crystal	symmetry	system	method	remark	result	measured
Ca3HfTiMnO9	P3m1	-	r2SCAN	-	volume 12 Å³ per atom	-
monoclinic HfSe₃	P2₁/m, no. 11	-1% biaxial strain parallel to (001)	r2SCAN	-	onset of strong absorption (10 per μm) 1.708 eV; reflectance at 589 nm 33.89 %; refractive index at 589 nm 3.513; extinction coefficient at 589 nm 0.942; refractive index at 193 nm 1.870; extinction coefficient at 193 nm 2.171	-
MnFe3Co	I4mm	on the lattice of MnFe3Pt	PBEsol	doubtful	density of states within about 0.2 eV of the Fermi level 0.864 states/eV per atom; spin polarisation near the Fermi level 51.81 %	-
honeycomb layered Na₃SbCo₂O₆	-	parallel (FM) spin order	r2SCAN	-	largest spin moment on one atom 2.648 μB	Na3SbCo2O6 (C2/m): ordered moment 1.79 μB (for Co, 1.5 K, neutron powder diffraction)